Simulation summary

- zinc-blende CdSe, +1.6% biaxial strain in the (110) plane: AM05 V/N 29.1 Å³/atom; vs measured: unstrained CdSe (P63mc): volume = 28.05 Å³/atom (diffraction)
- Sn2InCuO6 (#146), -4.5% uniaxial strain along [0001]: HSE06 (remark: doubtful) theoretical energy band gap 0.42 eV